Computed values

## Sr2BN2Br (space group R-3m), 300 K
DFT-r2SCAN results
κ_ph: 6.3 W/m·K
lattice thermal conductivity without isotope scattering: 6.4 W/m·K
κ_L at 100 nm grain size: 4.8 W/m·K
lattice thermal diffusivity (D_lat): 4.2 mm²/s
anharmonic phonon linewidth as a percentage of phonon frequency (weighted by heat capacity): 1.2

## Rb2SrP2O6 (space group C2/m), 300 K
DFT-r2SCAN results
a-axis phonon thermal conductivity κ_ph: 1.9 W/m·K
lattice thermal conductivity along the b axis: 1.6 W/m·K
c-axis lattice thermal conductivity: 1.7 W/m·K

## alpha-quartz-type iron phosphate (space group P3121), 300 K
r2SCAN+U results
a-axis phonon thermal conductivity κ_ph: 2.1 W/m·K
lattice thermal conductivity along the b axis: 2.1 W/m·K
c-axis lattice thermal conductivity: 3.9 W/m·K

## CuAuF6 (space group R-3), 300 K
DFT-r2SCAN results
a-axis phonon thermal conductivity κ_ph: 5.8 W/m·K
lattice thermal conductivity along the b axis: 5.8 W/m·K
c-axis lattice thermal conductivity: 9.0 W/m·K

## MnTi(SO4)3 (space group R3c), 300 K
r2SCAN+U results
a-axis phonon thermal conductivity κ_ph: 1.6 W/m·K
lattice thermal conductivity along the b axis: 1.6 W/m·K
c-axis lattice thermal conductivity: 2.8 W/m·K

## Fr2SrV4O12 (space group P4/mmm), 300 K
r2SCAN+U results
a-axis phonon thermal conductivity κ_ph: 1.2 W/m·K
lattice thermal conductivity along the b axis: 1.2 W/m·K
c-axis lattice thermal conductivity: 1.5 W/m·K

## Y3VO5(OH)3 (space group P21/m), at 300 K
r2SCAN+U results
κ_ph: 3.9 W/m·K
lattice thermal conductivity without isotope scattering: 3.9 W/m·K
κ_L at 100 nm grain size: 2.8 W/m·K
lattice thermal diffusivity (D_lat): 1.5 mm²/s
anharmonic phonon linewidth as a percentage of phonon frequency (weighted by heat capacity): 2.7

## C2H3K2O5P (space group P21/c), at 300 K
r2SCAN+rVV10 results
c-axis lattice thermal conductivity: 0.88 W/m·K

## junitoite (CaZn2Si2O7·H2O), 300 K
DFT-r2SCAN results
κ_ph: 4.0 W/m·K
lattice thermal conductivity without isotope scattering: 4.1 W/m·K
κ_L at 100 nm grain size: 2.8 W/m·K
lattice thermal diffusivity (D_lat): 1.7 mm²/s
anharmonic phonon linewidth as a percentage of phonon frequency (weighted by heat capacity): 2.6

## Ca2Mg(CO3)3 (space group P31c), at 300 K
DFT-r2SCAN results
a-axis phonon thermal conductivity κ_ph: 2.8 W/m·K
lattice thermal conductivity along the b axis: 2.8 W/m·K
c-axis lattice thermal conductivity: 2.7 W/m·K

## La2(CN2)NCl (space group Cmmm), 600 K
DFT-r2SCAN results
κ_ph: 2.2 W/m·K
lattice thermal conductivity without isotope scattering: 2.2 W/m·K
κ_L at 100 nm grain size: 1.9 W/m·K
lattice thermal diffusivity (D_lat): 1.1 mm²/s
anharmonic phonon linewidth as a percentage of phonon frequency (weighted by heat capacity): 7.4

## Zn4B6O12Te (space group I-43m), 300 K
DFT-r2SCAN results
κ_ph: 14 W/m·K
κ_L at 100 nm grain size: 5.5 W/m·K
lattice thermal diffusivity (D_lat): 6.0 mm²/s

## NaHF2 (space group R-3m), at 300 K
DFT-r2SCAN results
a-axis phonon thermal conductivity κ_ph: 7.3 W/m·K
lattice thermal conductivity along the b axis: 7.3 W/m·K
c-axis lattice thermal conductivity: 5.5 W/m·K

## RbZn2(BO3)Br2 (space group R32), 300 K
DFT-r2SCAN results
κ_ph: 1.1 W/m·K
lattice thermal conductivity without isotope scattering: 1.1 W/m·K
κ_L at 100 nm grain size: 0.99 W/m·K
lattice thermal diffusivity (D_lat): 0.79 mm²/s
anharmonic phonon linewidth as a percentage of phonon frequency (weighted by heat capacity): 3.6

## CuS2O7 (space group P-1), 300 K
DFT-r2SCAN results
a-axis phonon thermal conductivity κ_ph: 1.8 W/m·K
lattice thermal conductivity along the b axis: 2.0 W/m·K
c-axis lattice thermal conductivity: 2.2 W/m·K

## BBO (space group R-3c), 300 K
DFT-r2SCAN results
a-axis phonon thermal conductivity κ_ph: 1.7 W/m·K
lattice thermal conductivity along the b axis: 1.7 W/m·K
c-axis lattice thermal conductivity: 1.6 W/m·K
experiment: thermal conductivity 1.65 W/(m K) (single crystal, along c, 300 K, steady-state axial heat flow)